Q: What does PBE+D3(BJ) give for trigonal ordered In0.75Ga0.25Se0.625S0.375 (No. 156) ([1-100] axis strained uniaxially by +1.5%)?
A: The volume per atom is 27.0 Å³/atom.

Task: estimate the DFT-LDA result for orthorhombic ordered GeSe0.75S0.25 (No. 36).
Answer: volume per atom 20.7 Å³/atom

Task: estimate the DFT (PBEsol) result for trigonal Ge3Si2C (No. 156).
Answer: volume per atom 18.2 Å³/atom

Task: estimate the DFT (PBEsol) result for orthorhombic Rb2Pd3Se4 (No. 70) ((001) plane strained biaxially by +0.75%).
Answer: volume per atom 26.5 Å³/atom

Task: estimate the MACE-MPA-0 (machine-learned potential) result for cubic Sr2TiSnO6 (No. 225) (P = 4.5 GPa).
Answer: volume per atom 12.6 Å³/atom

Q: What does SevenNet-l3i5 (machine-learned potential) give for VCd2Ge (P4/mmm)?
A: The volume per atom is 18.5 Å³/atom.

Task: estimate the PET-OMAD-S (machine-learned potential) result for orthorhombic LiAg3O2 (No. 72) ((001) plane strained biaxially by +2.25%).
Answer: volume per atom 14.0 Å³/atom
Measurements on unstrained LiAg3O2 (Ibam) find a volume of 14.10 Å³/atom (diffraction).

Q: What does EAM (force field) give for tetragonal Fe2CoAl (No. 123) (remark: doubtful: it relaxed to a cell whose proportions differ from the given one's by over 8%)?
A: The volume per atom is 12.4 Å³/atom.

Task: estimate the PET-OMat-S (machine-learned potential) result for cubic VMn2Sn (No. 225).
Answer: volume per atom 13.7 Å³/atom

Task: estimate the DFT (PBEsol) result for orthorhombic indium monosulfide (relaxed from the Pnnm structure).
Answer: volume per atom 22.9 Å³/atom
In experiments on InS (Pnnm), the volume is 23.29 Å³/atom (diffraction).

Q: What does PET-OMat-S (machine-learned potential) give for rhombohedral CaMgFe4O8 (No. 160)?
A: The volume per atom is 11.8 Å³/atom.

Task: estimate the DFT (PBEsol) result for Ti5Pt5Ge3Si2 (R3m).
Answer: volume per atom 17.0 Å³/atom

Task: estimate the PET-MAD-S 1.6 (machine-learned potential) result for hexagonal TaSiC2 (No. 186) ((0001) plane strained biaxially by +2.25%).
Answer: volume per atom 12.6 Å³/atom

Q: What does DFT (PBEsol) give for InHF2 (P4/mmm) (-2.4% biaxial strain in the (001) plane)?
A: The volume per atom is 15.6 Å³/atom.

Q: What does SevenNet-l3i5 (machine-learned potential) give for Co4MgGe (P-6m2)?
A: The volume per atom is 12.0 Å³/atom.

Task: estimate the PET-MAD-S 1.6 (machine-learned potential) result for monoclinic AgCu5Sn2 (No. 6) ((010) plane strained biaxially by +1%).
Answer: volume per atom 15.0 Å³/atom